DFT results

Task: estimate the HSE06 result for MnNaAs [P4/nmm] (pressure: 4.5 GPa) (remark: doubtful: it relaxed to a cell whose proportions differ from the given one's by over 8%).
Answer: bulk modulus 53 GPa

Task: estimate the PBEsol result for Cu3La3Sb4 [I-43d] (pressure: 4 GPa).
Answer: median energy of the optical transitions 2.134 eV

Task: estimate the HSE06+D3(BJ) result for AlSH [P1] (remark: doubtful: it includes the strain energy of another functional's geometry).
Answer: formation energy -0.67 eV per atom

Task: estimate the PBEsol+SOC result for Ir8Co [I4/mmm].
Answer: calculated band gap 0.00 eV

Task: estimate the PBEsol+DMFT result for SnFeCaSrO6 [F-43m].
Answer: largest lasting moment of a d shell in the paramagnet 3.800 μB and largest instantaneous moment of a d shell 3.954 μB

Q: What does HSE06+BSE give for NbHf2AlO8 [I-4m2]?
A: The reflectance at 589 nm is 13.69 % and the refractive index at 589 nm is 2.175.

Q: What does WC give for K2LiScBr6 [I4/m]?
A: The volume is 28.8 Å³ per atom.

Q: What does mBEEF give for Co2RhLiC [P4/mmm] (remark: doubtful: it includes the strain energy of another functional's geometry)?
A: The formation energy is 0.04 eV per atom.

In experiments on C10H16N2O3S4 (C2/c), the volume is 11.05 Å³/atom (300 K, diffraction).
Q: What does HSE06+D3(BJ) give for C10H16N2O3S4 [C2/c]?
A: The volume is 10.4 Å³ per atom.

Q: What does PET-OMAD-S (machine-learned potential) give for Mg7S2Se2Te3 [R3m] (biaxially strained by -2.25% in the (11-20) plane, cell otherwise fixed)?
A: The energy relative to the unstrained cell is 8.750 meV/atom and the mean in-plane stress, positive in tension is -2.313 GPa.

Q: What does PBE0 give for C13H10N4O5 [C2]?
A: The calculated band gap is 3.60 eV.

Q: What does optB88-vdW give for Sn3Cd5 [P4/mmm]?
A: The formation energy is 0.07 eV per atom.

Q: What does PET-OMat-S (machine-learned potential) give for skutterudite Os4LaAs12 (-2.4% strain along the [111] axis, no transverse cell relaxation)?
A: The energy relative to the unstrained cell is 8.123 meV/atom and the uniaxial stress, positive in tension is -5.931 GPa.

Task: estimate the r2SCAN result for ordered Ga0.875Al0.125P0.5Sb0.5 [R3m].
Answer: formation energy -0.29 eV per atom

Task: estimate the HSE12s result for C10H10Cl2CdN6O2 [P-1].
Answer: calculated band gap 3.95 eV

Task: estimate the EAM (force field) result for Cu4Ag3Co [P2/m] (remark: without LO-TO splitting).
Answer: highest zone-center phonon frequency 235 cm⁻¹